{"compound": "rhombohedral Ga5N3As2", "space_group": "R3m", "method": "r²SCAN", "atomic volume [Å³/atom]": 15.5}
{"compound": "tetragonal Sc2VAsO8", "space_group": "I-4", "system": "+2% uniaxial strain along [001], other dimensions held", "method": "r²SCAN", "remark": "doubtful", "hole effective mass mh* harmonically averaged over directions [m0]": 2.634}
{"compound": "tetragonal Au3GaTe4", "space_group": "I-42m", "method": "WC", "remark": "doubtful: it includes the strain energy of another functional's geometry", "formation energy per atom [eV atom⁻¹]": -0.07}
{"compound": "C11H7AuIN", "space_group": "P-1", "system": "at 4 GPa", "experiment": "C11H7AuIN (P-1) at ambient pressure: volume 13.35 Å³/atom (296 K, diffraction)", "method": "rVV10", "remark": "doubtful: the cell isn't fully relaxed", "atomic volume [Å³/atom]": 10.7}
{"compound": "tetragonal Ca2MgAg4Al3", "space_group": "P-4m2", "method": "PET-MAD-S 1.6 (machine-learned potential)", "second-order elastic constant C44 [GPa]": 23.25, "νH": 0.373, "longitudinal sound speed in the polycrystalline material [km/s]": 4.138, "S-wave velocity of the polycrystalline material [km/s]": 1.861, "Debye temperature (elastic) [K]": 225.1}
{"compound": "NiTe2", "space_group": "Pa-3", "experiment": "NiTe2 (P-3m1): volume 22.94 Å³/atom (diffraction)", "method": "r²SCAN", "atomic volume [Å³/atom]": 21.8}
{"compound": "orthorhombic LiZn2ScO4", "space_group": "Aem2", "method": "HSE06", "volumetric mass density [g cm⁻³]": 4.212, "average nearest-neighbor distance [Å]": 1.960, "lattice parameter a [Å]": 6.559, "b lattice parameter [Å]": 6.544, "lattice constant c [Å]": 9.061}
{"compound": "MnP-type palladium monosilicide", "space_group": "Pnma", "system": "+0.75% uniaxial strain along [010]", "method": "optB88-vdW", "electronic density of states near the Fermi level (within about 0.2 eV) [states/eV per atom]": 0.240}
{"compound": "Ni2SSe2", "space_group": "R-3m", "system": "at 6 GPa", "method": "LDA", "calculated VBM–CBM gap [eV]": 0.00}
{"compound": "monoclinic CsTlIn2Cl4", "space_group": "P2/m", "method": "PET-OMat-S (machine-learned potential)", "atomic volume [Å³/atom]": 36.6}
{"compound": "tetragonal MgTaAg6", "space_group": "P4/mmm", "method": "r²SCAN", "formation energy per atom [eV atom⁻¹]": 0.25}
{"compound": "monoclinic HfTi2Zn2Al2", "space_group": "C2/m", "system": "+1.5% biaxial strain in the (001) plane", "method": "r²SCAN", "E_strained − E_unstrained [meV per atom]": 4.893, "average in-plane stress (tensile positive) [GPa]": 3.218}